rock-salt magnesium telluride, +0.5% strain applied along the [001] axis / mBEEF / atomic volume 26.0 Å³/atom; vs measured: unstrained MgTe (P63mc): volume = 32.42 Å³/atom (diffraction)
monoclinic ruthenium(VIII) oxide (RuO4) [C2/c], at 1.5 GPa / MACE-MPA-0+D3(BJ) (machine-learned potential) / atomic volume 14.7 Å³/atom
HfNiSi3 [P2/m], +0.8% biaxial strain in the (100) plane / DFT-r2SCAN / atomic volume 14.8 Å³/atom
orthorhombic MoV3Ge8 [Immm] / DFT-PBEsol / atomic volume 14.5 Å³/atom
tetragonal SnMg2SiN4 [I-42m] / DFT-HSE06 / atomic volume 12.0 Å³/atom
RhSn4 [P3121], at 0.5 GPa / DFT-PBEsol / atomic volume 22.7 Å³/atom
orthorhombic tungsten dioxide (WO2) [Pbca] / PET-OMAD-S (machine-learned potential) / atomic volume 11.0 Å³/atom; vs measured: WO2 (P21/c): volume = 11.09 Å³/atom (diffraction)
orthorhombic Ti3WO8 [Immm], (001)-plane biaxial strain: -2.4% / MACE-MPA-0 (machine-learned potential) / atomic volume 10.8 Å³/atom
NbRuIr2 [P4/mmm] / SCAN / atomic volume 14.3 Å³/atom
rhombohedral InLuO3 [R3c] / DFT-HSE06 / atomic volume 13.2 Å³/atom
monoclinic Al6NiTi [C2], -2.4% strain applied along the [100] axis / CHGNet 0.3.0 (machine-learned potential) / atomic volume 15.2 Å³/atom
monoclinic CuCa2F8 [C2/m], (010)-plane biaxial strain: +1% / DFT-r2SCAN / atomic volume 13.1 Å³/atom
rhombohedral Al4ZnAs4S [R3m] / DFT-r2SCAN / atomic volume 22.3 Å³/atom
SnWO5 [C2] / DFT-r2SCAN / atomic volume 11.9 Å³/atom
cubic cesium hexachlororhenate (Cs2ReCl6) [Fm-3m] / DFT-HSE06 / atomic volume 32.3 Å³/atom; vs measured: volume = 29.96 Å³/atom (diffraction)
triclinic Sb4Ta2O11 [P-1] / DFT-PBEsol / atomic volume 14.3 Å³/atom
tetragonal PtNiFe6N2 [P4/mmm], P4/mmm chemical order, 67% hetero-pairs / DFT-PBEsol / atomic volume 10.6 Å³/atom
monoclinic AlCu2AuMg4 [C2/m] / DFT-HSE06 (remark: doubtful) / atomic volume 17.1 Å³/atom
rhombohedral Zr3Se5Te [R3], (0001)-plane biaxial strain: -3% / rev-vdW-DF2 / atomic volume 24.9 Å³/atom
rhombohedral ordered Ge1.5Si1.5C2 [R3m] / DFT-r2SCAN / atomic volume 13.3 Å³/atom
tetragonal tantalum arsenide (TaAs) [I4_1md] / SOGGA / atomic volume 16.9 Å³/atom
SnPt4S10 [C2/m], at 4.5 GPa / r2SCAN+D3(BJ) / atomic volume 17.7 Å³/atom
tetragonal SnMgLi2Te4 [I-4] / DFT-PBEsol / atomic volume 32.3 Å³/atom
trigonal TaZrHfSe6 [P3m1], (0001)-plane biaxial strain: +1% / r2SCAN+D3(BJ) / atomic volume 24.5 Å³/atom
In2AlPAs2 [P3m1] / PET-OMat-S+D3(BJ) (machine-learned potential) / atomic volume 25.5 Å³/atom
rhombohedral Al2Mn5C3 [R-3m] / DFT-PBEsol / atomic volume 10.1 Å³/atom
hexagonal Pt3Ta4 [P6/mmm] / MACE-MPA-0 (machine-learned potential) / atomic volume 16.8 Å³/atom
monoclinic Ba6SSe3Te2 [C2/m], (100)-plane biaxial strain: -1.6% / DFT-PBEsol / atomic volume 35.9 Å³/atom
TiZr3S4Se4 [P3m1], +1% uniaxial strain along [1-100] / r2SCAN+D3(BJ) / atomic volume 23.3 Å³/atom
rhombohedral ZrMnY2S6 [R3], (10-10)-plane biaxial strain: +0.8% / DFT-r2SCAN / atomic volume 23.2 Å³/atom
monoclinic V2W2S5Te3 [Pm] / r2SCAN+D3(BJ) / atomic volume 20.7 Å³/atom
monoclinic Ag5SbS4 [C2/m], +1% strain applied along the [100] axis / DFT-PBEsol / atomic volume 19.3 Å³/atom; vs measured: unstrained Ag5SbS4 (Cmc21): volume = 20.87 Å³/atom (diffraction)